According to PBEsol+D3, Au3C6Cs2K (#12) (remark: doubtful: it includes the strain energy of another functional's geometry) has an enthalpy of mixing ΔH_mix from the P4/mmm end members CsAuC2 and KAuC2 of 9.934 meV/atom.
According to GW (G0W0@r2SCAN), Cr2K2O8Sr (#166) has a calculated widest DOS gap near the Fermi level E_F of 5.594 eV and a calculated energy gap between occupied and unoccupied states of 5.594 eV.
At the MACE-MPA-0 (machine-learned potential) level, Mn incorporated on the Fe sublattice (Mn_Fe) (site 1 of 3) in Co5Fe3 (#99) (1 in 12) shows a substitutional energy of 0.17 eV.
According to PBEsol, the Au3MgZn4(010) surface (#12) (9.1 Å film) has an electronic density of states near the Fermi level (within about 0.2 eV) of 0.288 states/eV per atom.
According to r2SCAN, Ge3C2 (Imm2) has an electronic density of states near the Fermi level (within about 0.4 eV) of 0.050 states/eV per atom.
According to PBEsol, the ordered Cd0.4Zn0.6S(100) surface (#5) (8.8 Å film) has an ionization potential of 5.64 eV.
According to r2SCAN, CoGa6Ni2 (#164) has an electronic density of states near the Fermi level (within about 0.2 eV) of 0.485 states/eV per atom.
At the PET-OMat-S (machine-learned potential) level, ordered Cd0.25Mg0.5Zn0.25Te (#25) shows an enthalpy of mixing ΔH_mix from the Pmm2 end members CdZn3Te4 and CdMg3Te4 of 6.080 meV/atom.
According to HSE06, the F4NiSr(010) surface (#36) (21.5 Å film) (remark: not the ground state) has a γ_surf of 0.38 J/m2.
At the HSE06 level, the neutral O self-interstitial (O_i) in indium tantalate (#30) (24-atom cell) shows a calculated widest DOS gap near the Fermi level E_F of 4.870 eV and a calculated energy gap between occupied and unoccupied states of 4.870 eV.
According to PBEsol, MgCd4Se2Te3 (Cm) (remark: without LO-TO splitting) has a maximum zone-center phonon frequency (no LO-TO splitting) of 280 cm^-1.
According to r2SCAN, Cd incorporated on the Ge sublattice (Cd_Ge) in beta-molybdenum digermanide (1 in 18) has an electronic density of states near the Fermi level (within about 0.4 eV) of 0.311 states/eV per atom.
At the PBEsol level, Ce2Ga3Pd4Pt (#115) shows a maximum atom-resolved spin moment of 0.465 μ_B.
At the LDA level, a neutral vacant Br site (Va_Br) in Br2O5Sb4 (#14) (44-atom cell) shows a calculated widest DOS gap near the Fermi level E_F of 1.210 eV and a calculated energy gap between occupied and unoccupied states of 0.299 eV. As measured, undoped Br2O5Sb4 (P21/c) has a band gap of 3.4 eV (powder, UV-vis absorption edge).
At the PBEsol level, IrRu3O8 (R-3) (remark: doubtful: the average over energy may be far from the value at the Fermi level itself, and can even change the other way) shows an electronic density of states near the Fermi level (within about 0.4 eV) of 0.487 states/eV per atom.
At the r2SCAN level, a neutral Rh-on-Ru antisite defect (Rh_Ru) in Al3Rh2Ru (#123) (24-atom cell) shows a mean outward displacement of first-shell atoms from the defect site of 0.017 angstrom and a max. displacement of host atoms of 0.020 angstrom.
At the HSE06 level, the (010) surface of RbKC2 (Pnma) (14.3 Å film) shows a γ_surf of 0.25 J/m2.
According to PBEsol, the (11-20) surface of HfZrSbAs (P-3m1) (7.7 Å film) has an electronic density of states near the Fermi level (within about 0.2 eV) of 0.678 states/eV per atom.
At the HISS level, the Ge4Sn3(001) surface (#12) (12.8 Å film, hydrogen-capped) shows a calculated energy band gap of 1.16 eV.
At the HISS level, CoAs2O6 (P-31m) (remark: not the ground state) shows a net magnetization of 0.33 μ_B/atom.
At the r2SCAN+D3(BJ) level, Pd8InAl2 (C2/m) (remark: doubtful: it includes the strain energy of another functional's geometry) shows a formation energy of -0.63 eV per atom.
According to TASK, Bi substituting for Hf in CaLa2HfO6 (R3) (1 in 4) has a net spin magnetisation per cell of 1 μ_B and a maximum atom-resolved spin moment of 0.188 μ_B.
At the r2SCAN level, Br incorporated on the Cl sublattice (Br_Cl) in Cl6Fr2Pt (#225) (1 in 24) shows a substitutional energy of 0.24 eV.
At the PBEsol level, ordered RhIn0.2Al0.8 (#123) shows an elastic stiffness coefficient c33 of 295.1 GPa, an elastic stiffness coefficient c44 of 103.2 GPa, a Poisson's ratio (Hill) of 0.287, a longitudinal sound speed in the polycrystalline material of 6.122 km s⁻¹, an isotropic aggregate V_S of 3.346 km s⁻¹ and a θ_D from the mean sound velocity of 463.6 K.
According to r2SCAN, the CdHgSe3Zn(010) surface (#8) (6.3 Å film) has a calculated energy band gap of 1.62 eV.
At the r2SCAN+SOC level, the Ti2W(110) surface (#139) (13.5 Å film) shows a calculated energy band gap of 0.00 eV.
According to r2SCAN, Cd substituting for Rh (site 2 of 2) in NbRh (Pmma) (8.33% Cd) has an electronic density of states near the Fermi level (within about 0.4 eV) of 0.832 states/eV per atom.
According to LDA, the sodium carbide(010) surface (#71) (8.1 Å film) has an EA of 2.26 eV.
At the PBEsol level, HfTiAs (I4/mmm) shows an elastic stiffness coefficient c33 of 284.0 GPa, an elastic stiffness coefficient c44 of 67.68 GPa, a Poisson's ratio (Hill) of 0.291, a longitudinal sound speed in the polycrystalline material of 5.070 km s⁻¹, an isotropic aggregate V_S of 2.754 km s⁻¹ and a θ_D from the mean sound velocity of 356.9 K.
According to HSE06, a (11-20)-cut slab of Br6GeTlY (about 14 Å thick (on the ordered crystal's own axes), with I for the outermost Br) has an EA of 2.97 eV.
At the vdW-DF3-opt1 level, In incorporated on the Sn sublattice (In_Sn) (site 2 of 3) in ordered Sn0.75Ge0.25S0.75Se1.25 (#156) (1 in 12) (remark: doubtful: it relaxed to a cell whose proportions differ from the given one's by over 8%) shows a substitutional energy of 0.30 eV.
According to PBEsol, the Ca4Mg(110) surface (#87) (20.3 Å film) has a γ_surf of 0.56 J/m2.